DFT results

formula; symmetry; case; method; remark; result; expt.
rhombohedral BaTa₂As₂O₁₁; R3̄m, #166; (112̄0) biaxial strain, ε = +1.2%; evGW@r2SCAN; -; calculated E_g^dir 5.665 eV; -
cubic Ba₃InO; Pm3̄m, #221; -; rMS-RPBEl; -; V/N 34.2 Å^3/atom; -
orthorhombic MnRu₂Bi; Immm, #71; -; HSE06; -; net spin moment 1.08 Bohr magnetons per atom; -
monoclinic Pb₃ZnS₃Te; Pm, #6; -; HISS; -; calculated VBM–CBM gap 1.91 eV; -
rhombohedral Sr₂CuO₂Br; R3̄m, #166; -; PBEsol; -; "G_VRH 19.47 GPa; E_VRH 52.09 GPa; elastic constant C11 85.62 GPa; elastic constant C12 43.92 GPa; elastic constant C13 34.55 GPa"; -
rhombohedral SrMgTe₂; R3̄m, #166; -; PBEsol; -; calculated E_g^dir 2.018 eV; -
Mo2Nb2CN3; Pmm2; on the lattice of Ta2Nb2CN3; PBEsol; -; electronic density of states near the Fermi level (within about 0.2 eV) 0.284 states/eV per atom; -
rhombohedral Ba₂CuZn; R3m, #160; -; rVV10+SOC; -; electronic density of states near the Fermi level (within about 0.2 eV) 0.868 states/eV per atom; -
LaOF; P4/nmm; -; PBEsol; without LO-TO splitting; highest-frequency Γ mode without LO–TO splitting 492 cm-1; -
SrO3; Aea2; at 10 GPa; optPBE-vdW; -; V/N 13.0 Å^3/atom; -
cubic NiPt₃Al₈; Pm3̄m, #221; -; PET-OMat-S (machine-learned potential); without LO-TO splitting; highest-frequency Γ mode without LO–TO splitting 323 cm-1; -
K2HgBr2Cl2; C2/m; -; LDA; -; formation enthalpy -1.56 eV per atom; -
orthorhombic Sn₃PbSi₂; Imm2, #44; -; PBEsol; -; electronic density of states near the Fermi level (within about 0.2 eV) 0.086 states/eV per atom; -
tetragonal La₂AuAl₇; P4̄m2, #115; in the unit cell of Sr₂AuAl₇; r2SCAN; doubtful; electronic density of states near the Fermi level (within about 0.2 eV) 0.289 states/eV per atom; -
monoclinic Zr₂RuGe; P2₁/m, #11; -; r2SCAN+rVV10; -; V/N 18.7 Å^3/atom; -
wurtzite ZnO; P63mc; -1.5% biaxial strain in the (10-10) plane; PET-MAD-S 1.6 (machine-learned potential); -; V/N 11.7 Å^3/atom; unstrained ZnO (P63mc): volume 11.80 Å³/atom (diffraction)
monoclinic ordered ZnSe₀.₂₅S₀.₅Te₀.₂₅; Cm, #8; ε = +3.6% along [100], all other strain components zero; Stillinger-Weber (force field); without LO-TO splitting; highest-frequency Γ mode without LO–TO splitting 417 cm-1; -
orthorhombic ordered In₀.₇₅Al₀.₂₅As₀.₅Sb₀.₅; Fmm2, #42; -; PBEsol; -; formation enthalpy -0.15 eV per atom; -
trigonal PdAuNiSn₂; P3m1, #156; (101̄0) biaxial strain, ε = +0.5%; HSE06; without LO-TO splitting; highest-frequency Γ mode without LO–TO splitting 209 cm-1; -
rhombohedral Ge₃SbGaTe₆; R3m, #160; -; LDA; -; V/N 27.0 Å^3/atom; -
trigonal SnPbSi; P3m1, #156; -; r2SCAN; without LO-TO splitting; highest-frequency Γ mode without LO–TO splitting 423 cm-1; -
monoclinic CaCN₂; C2/m, #12; -; HSE06+BSE; -; "electron–hole binding energy of the lowest direct excitonic state 1.150 eV; real part of the complex refractive index at 589 nm with excitonic effects 1.942"; -
hexagonal Ta₃RuN₄; P6̄m2, #187; -; PBEsol; -; formation enthalpy -0.77 eV per atom; -
TlHCl2; R-3m; -; r2SCAN; -; formation enthalpy -0.85 eV per atom; -
trigonal Al₄NP₂Sb; P3m1, #156; in the unit cell of Ga₄NP₂Sb; HSE06; without LO-TO splitting; highest-frequency Γ mode without LO–TO splitting 717 cm-1; -
tetragonal SrNiC; P4₂/mmc, #131; -; r2SCAN; -; "a-axis lattice constant 3.629 Å; length of lattice vector c 8.119 Å; ρ 4.917 g cm⁻³; mean nearest-neighbour distance 2.117 Å; mean bond length at the Sr site for 4-fold coordination 2.723 Å"; -
trigonal Ca₂MgSe₃; P3̄m1, #164; -; SCAN; -; CBM effective mass 0.43 m₀; -
CsK2TeH; P4/mmm; -; PET-MAD-S 1.6 (machine-learned potential); -; V/N 34.3 Å^3/atom; -
tetragonal AlP; P4₂/mnm, #136; -; PBEsol; -; "lowest q = 0 optical phonon frequency ν_opt (minus sign if imaginary) 40.89 cm-1; average lattice thermal conductivity at 300 K 37.96 W/mK; κ_lat ⊥ c at 300 K 32.65 W/mK; lattice thermal conductivity parallel to c (300 K) 48.58 W/mK; orientation-averaged phonon thermal conductivity at 300 K for isotopically pure material 37.96 W/mK"; "AlP (cubic, F-43m): thermal conductivity 92 W/(m K); AlP (zincblende, F-43m): thermal conductivity 0.9 W/(cm K), thermal conductivity 90 W/(m K) (298 K)"
tetragonal ordered Ba₀.₅Ca₀.₅O; P4/mmm, #123; -; HSE06; -; lowest q = 0 optical phonon frequency ν_opt (minus sign if imaginary) -193.0 cm-1; -
Ba4MgTe5; I4/mmm; -; PBEsol; -; elastic Debye temperature θ_D 180.8 K; -
monoclinic MgV₂S₅O; Cm, #8; -; HSE06; -; calculated VBM–CBM gap 1.66 eV; -